First-principles data

HfMoS3Te [P3m1] by rVV10 => lowest zone-center optical phonon frequency (negative if imaginary) 22.12 cm⁻¹
AlBNP [P3m1], at 10 GPa by vdW-DF-cx => calculated band-gap energy 1.06 eV
tetragonal TaZr2 [I4/mmm] by r2SCAN meta-GGA => calculated band-gap energy 0.00 eV
tetragonal In2CS [I-42d] by PET-OMat-S+D3(BJ) (machine-learned potential) => Hill-averaged shear modulus GH 37.18 GPa, Hill-averaged Young's modulus 96.47 GPa, c11 113.1 GPa, c12 63.12 GPa, c13 63.06 GPa, c33 109.4 GPa
orthorhombic Sb4Se3 [Pnma], at 2 gigapascals by rVV10 => lowest zone-center optical phonon frequency (negative if imaginary) 20.87 cm⁻¹
tetragonal Zn2AlPN4 [I-4] by HSE06 hybrid DFT => calculated band-gap energy 4.42 eV
In6GaSb7 [R3m] by PET-MAD-S 1.6 (machine-learned potential) => bulk elastic modulus 44 GPa
cubic Ba4Au [Pm-3m] by WC => density of electronic states g(E) within roughly 0.2 eV on either side of the Fermi level 0.898 states/eV per atom
KCaClBr2 [Cmcm] by HSE06 hybrid DFT => Debye temperature (elastic) 198.2 K
tetragonal B2PSb [P-4m2], at the lattice parameters of B2PAs by r2SCAN meta-GGA => mean nearest-neighbour distance 1.971 Å, mean bond length between the Sb site and its 4 nearest neighbours 2.125 Å
GaAl2As2Sb [Imm2], +1.2% biaxial strain in the (010) plane by r2SCAN+D4 => calculated Eg^dir 1.458 eV
orthorhombic Ba2MgInAl6 [C222] by PET-OMat-S (machine-learned potential) => Hill-averaged shear modulus GH 30.51 GPa, Hill-averaged Young's modulus 74.57 GPa, highest zone-center phonon frequency of the computed cell 306.6 cm⁻¹, enthalpy of mixing ΔH_mix from the I-4m2 end members BaMgAl3 and BaInAl3 -5.475 meV/atom, Poisson's ratio (Voigt–Reuss–Hill average) 0.222, longitudinal sound velocity vl (polycrystalline) 4.757 km/s
orthorhombic KYLuF7 [Amm2] by DFT (PBEsol) (remark: without LO-TO splitting) => highest Γ-point phonon frequency 515 cm⁻¹
L11 AuCu by EAM (force field) => cell volume per atom 14.7 Å3/atom; vs measured: AuCu (P4/mmm): volume = 14.39 Å³/atom (diffraction)
Ra3Sr3S2O4 [P-1] by SCAN+rVV10 => ΔHf -2.57 eV/atom
Mg3Au4Sn [Im-3m] by rev-vdW-DF2 (remark: doubtful: it includes the strain energy of another functional's geometry) => ΔHf -0.41 eV/atom
3R-GaSe, uniaxial strain ∥ [11-20]: +0.8% by HSE06+D3 => cell volume per atom 25.2 Å3/atom; vs measured: unstrained GaSe (P63/mmc): volume = 24.24 Å³/atom (diffraction)
YPd2Cd [P63/mmc], at 9 GPa by r2SCAN meta-GGA => lowest zone-center optical phonon frequency (negative if imaginary) 61.58 cm⁻¹
ZrAgAl2 [P4/mmm] by HSE06 hybrid DFT (remark: doubtful: it includes the strain energy of another functional's geometry) => ΔHf -0.40 eV/atom
trigonal ReTiMoS6 [P3m1] by r2SCAN+rVV10 => density of electronic states g(E) within roughly 0.2 eV on either side of the Fermi level 0.363 states/eV per atom, largest on-site spin moment 0.384 Bohr magnetons
tetragonal Ni2CuZn4 [I4/mmm] by DFT (PBEsol) (remark: without LO-TO splitting) => highest Γ-point phonon frequency 279 cm⁻¹
tetragonal ScAgF4 [P4/mmm] by r2SCAN meta-GGA => low-frequency dielectric constant 12.7
triclinic Nb3Mo2WRu3Ni3 [P-1] by optB86b-vdW (remark: doubtful: it includes the strain energy of another functional's geometry) => ΔHf -0.08 eV/atom
wurtzite ZnO [P6_3mc], biaxially strained by -0.75% in the (10-10) plane by PET-MAD-S 1.6 (machine-learned potential) => strain energy per atom 0.695 meV/atom, average in-plane normal stress (+ tensile, − compressive) -1.303 GPa
monoclinic ordered In0.2Al0.8As0.4Sb0.6 [Cm], uniaxial strain ∥ [010]: -2% by PET-OMAD-S+D3(BJ) (machine-learned potential) => strain energy per atom 2.364 meV/atom, stress along the uniaxial loading direction (positive for tension) -1.444 GPa
Ti3C2 [R-3c] by HSE06 hybrid DFT => ΔHf -0.80 eV/atom
rhombohedral CaGeIn4O8 [R3m] by TM => hole conductivity effective mass (directional harmonic mean) 2.323 m₀
rhombohedral SnBi2Te4 [R-3m] by optB88-vdW (remark: doubtful: it includes the strain energy of another functional's geometry) => ΔHf -0.25 eV/atom; vs measured: formation enthalpy = -170.5 kJ/mol (298 K, EMF)
monoclinic Ag2BiSbSe4 [P2/m] by DFT (PBEsol) (remark: without LO-TO splitting) => highest Γ-point phonon frequency 159 cm⁻¹
V5Ir [Cmmm] by HSE03+SOC => density of electronic states g(E) within roughly 0.2 eV on either side of the Fermi level 0.536 states/eV per atom
monoclinic CaGa2O4 [P2_1/m], at the lattice parameters of CaAl2O4 by M05 => calculated band-gap energy 6.80 eV
trigonal Pd3InCu2 [P-3m1] by optB88-vdW => ΔHf -0.06 eV/atom